Formula & Space group & System & Functional & Remark & Calculated energy band gap [eV] & measured \\
\hline
LaCu2 & P6/mmm & at 1.5 GPa & PBE & - & 0.0 & - \\
IrSi₂ & Fm3̄m & +1.2% uniaxial strain along [001] & optB88-vdW & - & 0.0 & - \\
InAlO₃ & R3c & - & PBE & - & 2.3 & - \\
TlCuBa₂O₅ & P4/mmm & +3% biaxial strain in the (001) plane, other dimensions held & PBE & - & 0.0 & - \\
CaGeO3 perovskite & Pnma & - & HSE06 & - & 3.8 & - \\
1T-HfS2 & P-3m1 & - & HSE06@PBE & - & 1.7 & band gap = 1.9 eV \\
Co₇Mo₃Nb₃ & R3m & -2% uniaxial strain along [0001] & r²SCAN & - & 0.0 & - \\
W2MoSi6 & C222 & -3% biaxial strain in the (010) plane, other dimensions held & HSE03 & doubtful: so small a gap may close between the k-points & 0.0 & - \\
TaFeCa₄O₈ & Cmmm & - & PBEsol & - & 0.0 & - \\
CdGePSb & R3m & - & r²SCAN & - & 0.0 & - \\
Mo₂WSi₆ & C222 & +2% biaxial strain in the (010) plane & r²SCAN & doubtful: the gap is so narrow that the bands may be crossed or inverted & 0.1 & - \\
FeCuBaAs₂ & F222 & - & RPBE & - & 0.0 & - \\
Ru₄GeSi₃ & R3 & +4.5% uniaxial strain along [0001] & PBE & doubtful: the gap is so narrow that the bands may be crossed or inverted & 0.1 & - \\
La2TiVO6 & P4/mmm & - & PBEsol & - & 0.0 & - \\
WMoTe4 & P-6m2 & at 3 GPa & HSE06@PBE & - & 0.9 & - \\
In2AlN3 & Immm & - & GW (G0W0@PBE) & - & 1.7 & - \\
Al₂GaBN₄ & P3m1 & - & r²SCAN & - & 3.7 & - \\
Al₆GaP₇ & R3m & +1% uniaxial strain along [1-100] & revPBE & - & 1.6 & - \\
InGa2As3 & Imm2 & at 2 GPa & HSE06 & - & 1.2 & - \\
GeSi₂N₄ & Pm & +3% uniaxial strain along [010], other dimensions held & HSE06@PBE & - & 4.7 & - \\
Al₄AgNiCo₂ & Pmmm & -1.5% uniaxial strain along [100] & PBE & - & 0.0 & - \\
InGaN2 & Cm & -1% uniaxial strain along [010] & HSE06@PBE & - & 1.3 & In0.5Ga0.5N (alloy, wurtzite, P63mc): band gap = 1.75 eV (film, 295 K, optical absorption) \\
PbSnO2 & - & sheet, +2% uniaxial strain in its plane, at right angles to a shortest lattice vector, other dimensions held & HSE06 & - & 3.2 & - \\
WNa₂F₄Cl₂ & P4/mmm & - & PBE & - & 0.0 & - \\
AlSb & F-43m & -2.4% uniaxial strain along [110], other dimensions held & HSE06 & - & 1.6 & unstrained AlSb (F-43m): band gap = 1.58 eV (indirect) \\
CrLiPBr & P3m1 & +4.5% biaxial strain in the (0001) plane, other dimensions held & HSE06 & - & 1.2 & - \\
InF3 & Pm-3m & -3.6% biaxial strain in the (001) plane & HSE06@PBE & - & 6.3 & unstrained InF3 (R-3c): band gap = 8.2 eV \\
matlockite (PbFCl) & - & +3% biaxial strain in the (001) plane, other dimensions held & HSE06@PBE & - & 4.4 & unstrained PbFCl (P4/nmm): band gap = 5.2 eV (single crystal, reflection spectroscopy) \\
TaMoCSi & R3m & +1.6% biaxial strain in the (0001) plane, other dimensions held & PBEsol & - & 0.0 & - \\
ZnMgSe₂ & Cm & +2.4% uniaxial strain along [001], other dimensions held & LDA & - & 1.5 & - \\
KInS2 & R-3m & - & GW (G0W0@PBEsol) & - & 3.0 & - \\
AlInCu₂O₄ & P3̄m1 & - & HSE03 & - & 1.7 & - \\